According to DFT-r2SCAN, monoclinic thallium gallium diselenide has a V/N of 28.6 Å3/atom. Experimentally, it has a volume of 28.00 Å³/atom (diffraction).